pyrochlore Lu$_2$Ge$_2$O$_7$ (space group Fd$\bar{3}$m, #227), (211) slab | DFT (r2SCAN) | VBM depth below vacuum: 6.21 eV
S2 W1 (space group P6$_3$/mmc, #194), (0001) slab | r2SCAN+rVV10 | VBM depth below vacuum: 5.53 eV [experimental value: S2 W1 (R3m): ionisation energy 5.74 eV (film, 1 layer)]
sulvanite-type Cu$_3$VTe$_4$, (100) slab | DFT (r2SCAN) | VBM depth below vacuum: 4.40 eV
Ag1 Al9 P4 Se8 (space group C2, #5), (001) slab | DFT (r2SCAN) | VBM depth below vacuum: 5.56 eV
inverse spinel NiAl$_2$O$_4$ (space group Imma, #74), (001) slab | DFT (r2SCAN) | VBM depth below vacuum: 8.17 eV
Be1 Te2 Zn1 (space group P$\bar{4}$m2, #115), (112) slab | DFT (r2SCAN) | VBM depth below vacuum: 5.45 eV
TlCuZn14S16 (space group I-42m), (110) surface | DFT (r2SCAN) | VBM depth below vacuum: 5.69 eV
BZT (Ba$_3$ZnTa$_2$O$_9$), (10$\bar{1}$2) slab | DFT (r2SCAN) | VBM depth below vacuum: 5.77 eV
Na3 O4 Pt1 (space group P2/c, #13), (010) slab | DFT (r2SCAN) | VBM depth below vacuum: 3.56 eV
Ag2 Hg1 Sn1 Te4 (space group I$\bar{4}$2m, #121), (001) slab | r2SCAN+rVV10 | VBM depth below vacuum: 5.14 eV
O3 Sr2 Zn1 (space group Immm, #71), (100) slab | DFT (r2SCAN) | VBM depth below vacuum: 2.91 eV
Cs3 Sn1 Te3 (space group C2/c, #15), (11$\bar{1}$) slab | DFT (r2SCAN) | VBM depth below vacuum: 3.70 eV
S2 Tb2 Te1 (space group Immm, #71), (011) slab | DFT (r2SCAN) (remark: 4f levels left out) | VBM depth below vacuum: 5.92 eV
P2 Ra2 S6 (space group P$\bar{1}$, #2), (001) slab | r2SCAN+rVV10 | VBM depth below vacuum: 5.66 eV
Ga2 O5 Zn2 (space group R3m, #160), (11$\bar{2}$0) slab | DFT (r2SCAN) | VBM depth below vacuum: 6.34 eV
Mg2 S2 Se1 Zn1 (space group Cmc2$_1$, #36), (110) slab | DFT (r2SCAN) | VBM depth below vacuum: 6.66 eV